First-principles data

SnGeSi4C4 (Cm, monoclinic) | HSE06 | DOS near EF (about ±0.2 eV) 0.059 states/eV per atom
CdSc2Zr (P4/mmm, tetragonal), ε_biax = +2.25% in the (001) plane | PET-OMat-S (machine-learned potential) | mean atomic volume 23 Å^3/atom
NbSn3S5Se3 (Cm, monoclinic), at 0.5 gigapascals | PET-MAD-S 1.6 (machine-learned potential) | mean atomic volume 25 Å^3/atom
InAlS2 (R-3m) | SevenNet-0 (machine-learned potential) (remark: without LO-TO splitting) | maximum zone-center phonon frequency (no LO-TO splitting) 361 cm-1
SnSi2O6 (C2, monoclinic) | PBEsol | calculated smallest valence-to-conduction band gap at the same k-point 3.497 eV
C22H24S2 (P-1, triclinic), at 2 gigapascals | rVV10 | mean atomic volume 8 Å^3/atom; vs measured: C22H24S2 (P-1) at ambient pressure: volume 9.79 Å³/atom (300 K, diffraction)
Y4CNS2 (P2/m), -0.8% biaxial strain in the (001) plane | HSE06 | DOS near EF (about ±0.2 eV) 0.192 states/eV per atom | total energy per atom referenced to zero strain 1.912 meV/atom | avg. in-plane stress (+ = tension) -2.087 GPa
Ag2VGaO4 (C2/m, monoclinic) | vdW-DF2 (remark: doubtful: it includes the strain energy of another functional's geometry) | enthalpy of formation -1.5 eV atom⁻¹
W6AgSe8 (R-3, rhombohedral) | LAK | DOS near EF (about ±0.4 eV) 0.508 states/eV per atom
BaSrLaTaO6 (Cm, monoclinic) | r2SCAN | threshold energy for strong absorption (10 per micrometer) 4.941 eV | reflectance at 589 nm 12.97 % | refractive index at 589 nm 2.125 | 589 nm extinction coefficient 0.000 | refractive index at 193 nm 2.414 | 193 nm extinction coefficient 1.011
InGa7Se7S (P3m1, trigonal), at 3 gigapascals | r2SCAN+D3(BJ) | cell parameter a 3.704 Å | c 30.84 Å | ρ 5.384 g/cm3 | average nearest-neighbour interatomic distance 2.430 Å | shortest center-to-vertex distance in the Ga coordination polyhedron 2.356 Å | distance from gallium to the furthest atom in its first coordination sphere 2.573 Å
Nb3Ru2Mo3 (Immm, orthorhombic) | HSE06 | DOS near EF (about ±0.2 eV) 0.779 states/eV per atom
Mg2Hf2Nb (I4/mmm, tetragonal) | PET-OMat-S (machine-learned potential) (remark: doubtful: it relaxed to a cell whose proportions differ from the given one's by over 8%) | C11 113.1 GPa | C12 26.42 GPa | C13 57.07 GPa | C33 80.67 GPa | C44 50.12 GPa
K2CaPbI6 (Fm-3m, cubic) | PET-OMAD-S (machine-learned potential) | mean atomic volume 47 Å^3/atom
BaSrCuAsO (Pm, monoclinic), Pm chemical order, 57% hetero-pairs | HSE06 | cell parameter a 6.834 Å | unit cell dimension b 4.129 Å | c 8.561 Å | ρ 5.485 g/cm3 | average nearest-neighbour interatomic distance 2.346 Å
K2PdSe2 (Cmc21, orthorhombic) | PBEsol | VRH shear modulus G 11.49 GPa | aggregate Young's modulus Y (VRH) 30.56 GPa | ν_VRH 0.330 | polycrystalline longitudinal sound velocity 3.293 km s⁻¹ | isotropic aggregate VS 1.659 km s⁻¹
FeIr2Zn (R-3m, rhombohedral), parallel spins | HSE12s | calculated energy gap 0.0 eV
Cs2CaSnO4 (P2/m) | HSE06 | calculated energy gap 3.5 eV
V2C (P-3m1), on the lattice of Ta2C | r2SCAN | C44 22.48 GPa
RhIn2 (Fm-3m, cubic) | PET-MAD-S 1.6 (machine-learned potential) | lowest optical phonon frequency at Γ (imaginary shown as negative) 143.7 cm-1
CaIrInSn (Cmc21, orthorhombic), at 2 gigapascals | r2SCAN | cell parameter a 4.326 Å | unit cell dimension b 10.57 Å | c 7.627 Å | ρ 8.874 g/cm3 | average nearest-neighbour interatomic distance 2.786 Å
Sr4Hf3RuO12 (P4/mmm) | SevenNet-0 (machine-learned potential) | enthalpy of formation -3.0 eV atom⁻¹
beta-mercuric sulfide (F-43m, cubic), +1.2% [110] uniaxial strain | Stillinger-Weber (force field) | total energy per atom referenced to zero strain 0.758 meV/atom | uniaxial stress σ (positive in tension) 0.807 GPa
SrPtH4 (Immm, orthorhombic), shear strain of +2.25% between the [001] and [100] directions | r2SCAN | hole eff. mass (directional harmonic avg.) 0.490 m_e | total energy per atom referenced to zero strain 0.258 meV/atom | τ_shear 0.298 GPa
Mn4Rh4Ir3RuSi4 (P-43m, cubic) | HSE06 | calculated energy gap 0.0 eV
Fe5Ni6Al (Immm) | PBEsol | cell parameter a 3.531 Å | unit cell dimension b 7.030 Å | c 10.53 Å | ρ 8.361 g/cm3 | average nearest-neighbour interatomic distance 2.446 Å | shortest center-to-vertex distance in the Ni coordination polyhedron 2.422 Å
Zr2MnCu (P4/mmm, tetragonal), P4/mmm chemical order, 67% hetero-pairs | r2SCAN | DOS near EF (about ±0.4 eV) 0.853 states/eV per atom | E − E(P4/mmm order, 33% unlike pairs) 44.35 meV/atom
URhAl (P-62m, hexagonal), +0.75% [0001] uniaxial strain | TM | DOS near EF (about ±0.2 eV) 1.220 states/eV per atom | DOS spin polarization near EF 42.38 % | largest local magnetic moment (spin contribution) 1.913 μ_B; vs measured: unstrained URhAl (ZrNiAl type, P-62m): ordered moment 0.94 μB (for U, polarized neutron diffraction)
InGaAlN3 (Pmm2, orthorhombic), Pmm2 chemical order, 20% hetero-pairs | evGW@r2SCAN | calculated energy gap 2.0 eV
Ba4CaO5 (I4/m), on the lattice of Sr4CaO5 | PBEsol | C33 152.6 GPa | C44 30.25 GPa | ν_VRH 0.326 | polycrystalline longitudinal sound velocity 5.108 km s⁻¹ | isotropic aggregate VS 2.596 km s⁻¹ | elastic Debye temperature θD 341.9 K
cadmium(II) bromide (CdBr2), free-standing 2D crystal, in-plane uniaxial ε = +2%, ⊥ shortest lattice translation | PBEsol | ionization potential 7.2 eV
Pb2H6Zn (P21/c, monoclinic) | r2SCAN | hole eff. mass (directional harmonic avg.) 0.426 m_e